Simulation summary

Task: estimate the r2SCAN meta-GGA result for ordered Sc0.2Al0.8N (R3m).
Answer: theoretical VBM–CBM gap 3.74 eV
Experimentally, Sc0.2Al0.8N (wurtzite, P63mc) has a band gap of 5.4 eV (film, optical absorption).